Cu2AlSb (Pmn21) | MACE-MPA-0 (machine-learned potential) | heat of formation: -0.02 eV/atom
LaY₄As₅ (R3̄m) | SevenNet-0 (machine-learned potential) | Hill shear modulus: 33.08 GPa | E_Hill: 85.93 GPa | stiffness matrix element C11: 112.3 GPa | stiffness matrix element C12: 45.71 GPa | stiffness matrix element C13: 54.97 GPa | stiffness matrix element C33: 105.4 GPa
Sc₃In₂N₅ (R3̄m), ε_biax = -1.5% in the (0001) plane | DFT-PBE | elastic strain energy: 7.512 meV atom⁻¹ | mean in-plane stress σ_∥ (positive = tensile): -6.784 GPa
Tl2MgZnH6 (Fm-3m), +2.4% biaxial strain in the (110) plane | DFT-PBEsol | electron effective mass m*: 0.25 m_0
RuPd2NiGe2 (P-4m2), -0.5% biaxial strain in the (001) plane | PET-MAD-S 1.6 (machine-learned potential) | elastic strain energy: 0.502 meV atom⁻¹ | mean in-plane stress σ_∥ (positive = tensile): -1.116 GPa
ZrMo2O8 (C2/c), -3% biaxial strain in the (010) plane | vdW-DF-cx | atomic volume: 12.8 Å^3/atom [experiment: unstrained ZrMo2O8 (C2/c): volume 13.00 Å³/atom (diffraction)]
Sn2Ge3Si3 (Pm), +2.4% biaxial strain in the (001) plane, other dimensions held | hybrid DFT (HSE06) (remark: doubtful: the step to a band edge, which was taken from another method's bands, may not hold here) | calculated E_g: 0.00 eV
PbSi₄C₅ (I4̄) | PET-MAD-S 1.6 (machine-learned potential) | stiffness matrix element C44: 191.3 GPa | isotropic Poisson ratio (VRH): 0.200 | v_L (polycrystal): 8.529 km s⁻¹ | transverse wave speed c_T in a polycrystalline solid: 5.224 km s⁻¹ | Debye temperature from elastic constants: 757.2 K